Calculated properties

According to HSE06@PBE, Ga3AlN4 (space group P-4m2, No. 115) has a calculated lowest direct band-gap energy E_dir of 3.568 eV. When Ga3AlN4 (alloy, P63mc) is measured, the band gap is 3.95 eV (film, 106 nm, 300 K, spectroscopic ellipsometry). According to r²SCAN, TiSi5C6 (space group P3m1, No. 156) has a calculated lowest direct band-gap energy E_dir of 1.639 eV.